Calculated properties

[DFT (PBE)] tetragonal ordered CoS0.5Se0.5 (space group P4mm): density of states N(E) averaged over approximately EF ± 0.2 eV = 1.179 states/eV per atom, mean Fermi velocity ⟨vF⟩ = 2.173 10⁵ m/s, maximum atom-resolved spin moment = 0.041 μ_B
[MACE-MPA-0+D3(BJ) (machine-learned potential)] SmSI-type hafnium nitride chloride: cell volume per atom = 16.9 Å³/atom
[PBE+D3(BJ)] AlB3N3P (space group P3m1): effective mass of electrons = 0.42 m0
[MACE-MPA-0 (machine-learned potential)] monoclinic Mn3Ni3Sn2 (space group Pm), -1.2% uniaxial strain along [100]: total energy per atom referenced to zero strain = 0.895 meV per atom, σ (uniaxial, tension positive) = -1.730 GPa
[PET-OMat-S (machine-learned potential)] cubic Sc2FeSe4 (space group Fd-3m): GH = 15.70 GPa, E_Hill = 43.38 GPa, c11 = 83.46 GPa, c12 = 49.57 GPa, c44 = 14.92 GPa, ν_VRH = 0.381
[DFT (PBEsol)] NbSeI2, two-dimensional crystal, +2.4% biaxial strain in its plane: calculated energy gap = 0.73 eV
[DFT (PBE)] monoclinic TiWNi4 (space group C2/m): density of states N(E) averaged over approximately EF ± 0.2 eV = 0.637 states/eV per atom
[LDA (VWN)] tetragonal GdRu4Ga8 (space group I4/mmm): total magnetic moment per atom = 0.53 μ_B/atom
[SevenNet-0 (machine-learned potential)] Co6PtPd (space group P4/mmm): cell volume per atom = 12.1 Å³/atom
[DFT (PBEsol)] trigonal tin dioxide (SnO2) (space group P3221) (remark: without LO-TO splitting): maximum zone-center phonon frequency (no LO-TO splitting) = 751 cm⁻¹; vs experimental value: SnO2 (rutile (cassiterite), P42/mnm): highest zone-centre phonon 773 cm⁻¹ (Raman)
[revPBE] CrFeBr6, sheet, +0.8% biaxial strain in its plane (remark: not the ground state): electron affinity χ = 5.91 eV
[DFT (PBEsol)] trigonal Te (space group P3121), -1.2% uniaxial strain along [1-100]: average lateral strain = 0.321 %
[DFT (r2SCAN)] tetragonal SrIn2Si2 (space group I4/mmm), on the lattice of SrAg2Si2: mean nearest-neighbour distance = 2.628 Å, mean distance between the indium site and the 4 closest atoms = 2.651 Å
[revTPSS] monoclinic Cr3Se4 (space group C2/m), spins ferromagnetic: total magnetic moment per atom = 1.42 μ_B/atom
[PET-MAD-S 1.6 (machine-learned potential)] pyrite-type NiS2 (space group Pa-3), +1% biaxial strain in the (001) plane: total energy per atom referenced to zero strain = 0.896 meV per atom, mean biaxial stress (tension positive) = 1.041 GPa
[HSEsol] MoCrS4 (space group P-6m2): calculated energy gap = 0.63 eV
[DFT (PBEsol)] trigonal NiAlCo (space group P3m1): crystal density = 7.033 g/cm3, mean nearest-neighbour distance = 2.448 Å, lattice constant a = 2.601 Å, unit-cell edge length c = 5.827 Å, mean distance between the aluminum site and the 12 closest atoms = 2.525 Å
[HSE06@PBE] tetragonal Sr2PbHfO6 (space group P4/mmm), at 8 GPa: calculated minimum vertical band gap = 3.260 eV
[PET-OMat-S (machine-learned potential)] SnBeSe2 (space group R-3m): incompressibility = 62 GPa
[revPBE] orthorhombic ordered Sn0.25Ge0.75Se (space group Cmmm): calculated energy gap = 0.00 eV
[DFT (PBEsol)] orthorhombic In3Ga2AlP6 (space group C222): effective mass of electrons = 0.11 m0
[GFN1-xTB (tight binding)] Mo2Se3S, sheet: mean in-plane stiffness (2D Young's modulus) = 75.33 N/m
[DFT (PBE)] monoclinic Ga6PNAs3Sb (space group Cm), +0.5% biaxial strain in the (010) plane: largest As–ligand distance in the first coordination shell = 2.487 Å, out-of-plane strain ε⊥ for the (010) orientation = -0.303 %
[DFT (PBEsol)] monoclinic Y2ScInN4 (space group C2/m), +1.2% uniaxial strain along [001] (remark: without LO-TO splitting): maximum zone-center phonon frequency (no LO-TO splitting) = 565 cm⁻¹
[DFT (PBEsol)] tetragonal Mn2Au (space group I4/mmm) (remark: not the ground state; without LO-TO splitting): maximum zone-center phonon frequency (no LO-TO splitting) = 272 cm⁻¹
[SevenNet-0 (machine-learned potential)] trigonal HfZrSiO6 (space group P3m1) (remark: without LO-TO splitting): maximum zone-center phonon frequency (no LO-TO splitting) = 740 cm⁻¹
[WC] HfZrO4 (space group P21/m), +1.6% biaxial strain in the (001) plane, other dimensions held: calculated minimum vertical band gap = 4.197 eV
[LAK] monoclinic Cs4LiAgV2O8 (space group Cm): calculated minimum vertical band gap = 3.557 eV
[rev-vdW-DF2] hexagonal NbReS4 (space group P-6m2), at 2 GPa: lattice constant a = 3.254 Å, unit-cell edge length c = 11.56 Å, crystal density = 6.381 g/cm3, mean nearest-neighbour distance = 2.429 Å, mean distance between the niobium site and the 6 closest atoms = 2.458 Å
[rSCAN] InGaPAs (space group P3m1): calculated energy gap = 0.73 eV
[DFT (PBEsol)] Fe4Co (space group I4/mmm): lattice constant a = 2.798 Å, unit-cell edge length c = 14.07 Å, crystal density = 8.513 g/cm3, mean nearest-neighbour distance = 2.421 Å
[DFT (PBEsol)] bcc iron: density of states N(E) averaged over approximately EF ± 0.2 eV = 0.948 states/eV per atom, mean Fermi velocity ⟨vF⟩ = 4.168 10⁵ m/s, spin polarization around the Fermi energy = 44.40 %, maximum atom-resolved spin moment = 2.071 μ_B; vs experimental value: ordered moment 2.18 μB (for Fe, spin moment, 3d plus 4s, neutron diffraction)